Computed values

[PBEsol+DMFT] TiGeO4 (I4_1/a, No. 88), on the lattice of HfGeO4: maximum PM-phase persistent d-shell moment = 0.000 Bohr magnetons, largest instantaneous d-electron local moment = 1.145 Bohr magnetons
[HSE06+D3] cyclohexaselenium (elemental selenium), at 6 GPa (remark: without LO-TO splitting): highest phonon wavenumber at q = 0 (without LO–TO splitting) = 257 1/cm [experimental value: Se (trigonal, P3121) at ambient pressure: highest zone-centre phonon = 233 cm⁻¹ (vibrational spectroscopy)]
[r2SCAN] Lu4S (R-3m, No. 166), on the lattice of Sc4S: mean nearest-neighbour distance = 2.859 Å, mean radius of the first coordination shell around the lutetium site = 3.200 Å
[HSE06] Sr3BiBr3 (Pm-3m, No. 221): theoretical minimum direct energy gap = 2.229 eV
[r2SCAN] BaCaSbBr (R-3m) (remark: doubtful): hole effective mass mh* harmonically averaged over directions = 1.993 m_0
[r2SCAN] K2NiBr5 (I4mm, No. 107) (remark: doubtful): hole effective mass mh* harmonically averaged over directions = 1.085 m_0
[HSE06] Ta3Ru4Cu (Pmmm, No. 47), +1.5% uniaxial strain along [001]: density of states N(E) averaged over approximately EF ± 0.2 eV = 0.101 states/eV per atom, E_strain = 3.083 meV atom⁻¹, uniaxial stress (tension positive) = 4.406 GPa
[PBEsol] Fe2PtPd (P4/mmm, No. 123), +2.4% biaxial strain in the (001) plane: wavenumber of the lowest-lying optical phonon at the Brillouin zone centre (negative if imaginary) = 111.3 1/cm